- Na2BaMgPNO8 [P3], +3.6% uniaxial strain along [11-20], other dimensions held: DFT-PBE computed lowest direct band-gap energy E_dir 4.223 eV
- HfSnS2Se2 [P3m1], under uniaxial strain of -0.75% in the [11-20] direction: DFT-HSE06 computed lowest direct band-gap energy E_dir 2.131 eV
- 14H-SiC [P3m1], +1.5% biaxial strain in the (10-10) plane, other dimensions held: PBE0@PBE computed lowest direct band-gap energy E_dir 4.589 eV; vs measured: unstrained SiC (3C, F-43m): smallest direct gap 6.0 eV (298 K)
- ordered Sn0.5Ge0.25Si0.25O2 [C2/m]: GW (G₀W₀@PBE) computed lowest direct band-gap energy E_dir 3.640 eV
- Cs4WSO6 [P3]: DFT (LDA) computed lowest direct band-gap energy E_dir 2.277 eV
- ordered W0.5Mo0.5S2, sheet, biaxial strain ε∥ = +1.5%: HSEsol computed lowest direct band-gap energy E_dir 2.216 eV
- ordered Sn0.5Ge0.5O [P4/nmm], ε_biax = -0.8% in the (001) plane: HSE06@PBE computed lowest direct band-gap energy E_dir 2.703 eV
- B2 thallium chloride: GLLB-SC computed lowest direct band-gap energy E_dir 3.888 eV; vs measured: smallest direct gap 3.42 eV
- ordered W0.25Mo0.75STe [Pm]: GW (G₀W₀@PBEsol) computed lowest direct band-gap energy E_dir 1.244 eV
- Pb2SSe [P3m1]: DFT-HSE06 computed lowest direct band-gap energy E_dir 1.629 eV; vs measured: PbS0.5Se0.5 (alloy, Fm-3m): band gap 0.33 eV (300 K)
- InAl2N3 [I-4m2], in the unit cell of GaAl2N3: HSE06@PBE computed lowest direct band-gap energy E_dir 3.542 eV
- ordered Ba0.5Sr0.5HfO3 [P4/mmm], sheared by +3.6% between the [110] and [001] axes: SCAN computed lowest direct band-gap energy E_dir 4.219 eV